* (010) Nb2Co3Cu surface [Ama2, No. 40], 12.3 Å slab: r2SCAN magnetization M 0.94 μB per atom
* Ga2Al3N5 [I4/mmm, No. 139], Mg_Al (site 1 of 2), 1 out of 15: PBEsol theoretical largest eigenvalue gap in the neighborhood of the Fermi level 1.971 eV, theoretical gap between the highest occupied and lowest unoccupied levels 0.000 eV; vs experimental value: Al0.6Ga0.4N (alloy, wurtzite, P63mc): band gap 4.72 eV (film, 295 K, optical transmission)
* TaNb7 [I4/mmm, No. 139], neutral Nb_Ta, Ta-rich environment, 32 atoms per supercell: LDA (remark: doubtful: it includes the strain energy of another functional's geometry) E_f -0.03 eV
* YZnPS [R-3m, No. 166], two-dimensional crystal, number of layers: 1: rVV10 electron affinity (EA) 5.31 eV
* Sc2AlN [P6_3/mmc, No. 194], C_N, 12.5% C substitution: MS-PBEl mean density of states in a window of roughly ±0.4 eV centred on E_F 0.485 states/eV per atom
* BaSrLa2Ni2O8 [Amm2, No. 38]: r2SCAN density ρ 6.689 g/cm3, mean nearest-neighbor separation 2.104 Å, cell parameter a 5.479 Å, b-axis lattice constant 5.467 Å, cell parameter along the c axis 12.40 Å, avg. distance from Sr to its 9 NNs 2.646 Å
* NpAsS [P4/nmm, No. 129], neutral H_i, 24-atom supercell: PBEsol maximum atomic displacement in the host lattice 0.132 Å
* CdHg2S2Se [C2, No. 5], neutral Cd_i, 24-atom simulation cell, with respect to the elemental phases: SCAN+rVV10 (remark: doubtful: it includes the strain energy of another functional's geometry) E_f 1.25 eV
* In4GaBAs6 [P1, No. 1]: HSE06 theoretical largest eigenvalue gap in the neighborhood of the Fermi level 0.329 eV, theoretical gap between the highest occupied and lowest unoccupied levels 0.329 eV
* Zr3RhGa5 [P-62m]: PET-OMat-S (machine-learned potential) C44 90.16 GPa, Poisson's ratio (Hill) 0.289, longitudinal wave velocity of the polycrystalline aggregate 5.063 km s⁻¹, transverse acoustic velocity v_T in polycrystalline form 2.760 km s⁻¹, Debye temperature Θ_D from the average sound velocity 352.4 K
* BiSbSe3 [Cm]: r2SCAN harmonic mean of the directional hole effective masses 0.718 m₀
* Ge3Si5 [P-4m2], neutral Si vacancy (next to 2 Ge and 2 Si), 32-atom cell, Ge-rich: LDA (remark: doubtful: it includes the strain energy of another functional's geometry) E_f 3.10 eV